Computed values

formula & symmetry & method & remark & theoretical band gap E$_{g}$ [eV] & expt. \\
\hline
ordered Rb$_{0.5}$K$_{0.5}$TaO$_{3}$ & No. 8 & DD-r2SCANH with spin-orbit coupling & - & 4.30 & - \\
CsAsS$_{2}$O$_{8}$ & No. 1 & DD-RSH-CAM with spin-orbit coupling & - & 9.02 & - \\
Ti$_{3}$Co$_{3}$B$_{2}$P & No. 189 & r2SCAN & - & 0.00 & - \\
orthorhombic NaClO4 & Cmcm & HSE06 & - & 7.88 & - \\
NdV2O6(IO3) & Pbcm & r2SCAN & 4f levels left out & 2.78 & - \\
CsBiBr$_{4}$ & No. 125 & HSE06 & - & 2.28 & - \\
CdI2-type nickel ditelluride & - & PBEsol & - & 0.00 & band gap 0 eV (a metal, no gap) \\
KLuS2 & R-3m & r2SCAN & - & 2.70 & optical gap 4.03 eV (at room temperature, by photoluminescence excitation, on Eu-doped single-crystalline platelets) \\
Ba$_{3}$TiS$_{4}$F$_{2}$ & No. 2 & r2SCAN & - & 2.73 & - \\
M-yttrium orthotantalate & No. 15 & HSE06 & - & 5.74 & band gap 5.0 eV (transmittance) \\
Al2Ge2Te5 & P-3m1 & HSE06 & - & 0.70 & - \\
WTcRuGa & No. 216 & r2SCAN & - & 0.00 & - \\
ScZr2S4 & P4/mmm & r2SCAN & - & 0.00 & - \\
CdThSe$_{3}$ & No. 63 & HSE06 & - & 1.64 & - \\
germanium(II) chloride & No. 62 & HSE06 & - & 3.87 & - \\
Li$_{4}$Be$_{2}$P$_{2}$S & No. 139 & HSE06 & - & 2.26 & - \\